First-principles data

| Compound | Space group | System | experiment | Theory | Atomic volume [Å³/atom] |
|---|---|---|---|---|---|
| Sn2GeSiO8 | Pm | +1.5% biaxial strain in the (001) plane | - | PBE+D3(BJ) | 10.8 |
| trigonal FeNiO₂ | P3m1 | - | - | PBE | 9.6 |
| tetragonal Al₈Fe₄Lu | I4/mmm | at 4 GPa | Al8Fe4Lu (I4/mmm) at ambient pressure: volume = 14.77 Å³/atom (diffraction) | SevenNet-l3i5 (machine-learned potential) | 14.0 |
| monoclinic GeSb₄Si₂ | P2₁/m | - | - | PBE | 33.8 |